Computed values

At the HSE06 hybrid DFT level, BaF6Ge (R-3m, No. 166) shows a theoretical bandgap of 8.51 eV. According to an optimally tuned hybrid with spin-orbit coupling, CdLi4P2 (Pmm2, No. 25) has a theoretical bandgap of 2.06 eV. At the HSE06 hybrid DFT level, O4SbSc (P2/c, No. 13) shows a theoretical bandgap of 4.88 eV. According to HSE06 hybrid DFT, BrCl2InRb2 (I4/mmm, No. 139) has a theoretical bandgap of 2.63 eV. At the HSE06 hybrid DFT level, O5Sr4 (R-3m, No. 166) shows a theoretical bandgap of 0.10 eV. According to r2SCAN+rVV10, CaLaSi4 (I-4m2) has a theoretical bandgap of 0.00 eV. According to HSE06 hybrid DFT, CsCu3S2 (P-3m1, No. 164) has a theoretical bandgap of 2.85 eV. According to HSE06 hybrid DFT, O4TeZn (P2/c, No. 13) has a theoretical bandgap of 2.92 eV. At the HSE06 hybrid DFT level, chalcopyrite AlCuTe2 shows a theoretical bandgap of 2.26 eV. Measurements on it find a band gap of 2.06 eV. At the HSE06 hybrid DFT level, IMg2Sb (R-3m, No. 166) shows a theoretical bandgap of 1.66 eV. At the HSE06 hybrid DFT level, Mg4As2Se (R-3m) shows a theoretical bandgap of 1.90 eV. According to r2SCAN+rVV10, La2S4Sn (Cc, No. 9) has a theoretical bandgap of 2.00 eV. At the DD-r2SCANH with spin-orbit coupling level, NbO6Sr2Tl (P21/c, No. 14) shows a theoretical bandgap of 4.11 eV. At the HSE06 hybrid DFT level, O3W (P6mm, No. 183) shows a theoretical bandgap of 3.68 eV. Experimentally, O3W (P21/c) has a band gap of 2.75 eV. At the r2SCAN meta-GGA level, MoNaO6V (P3, No. 143) shows a theoretical bandgap of 3.26 eV. According to r2SCAN+rVV10, Li2(NH3)CN2 (P1, No. 1) has a theoretical bandgap of 3.28 eV.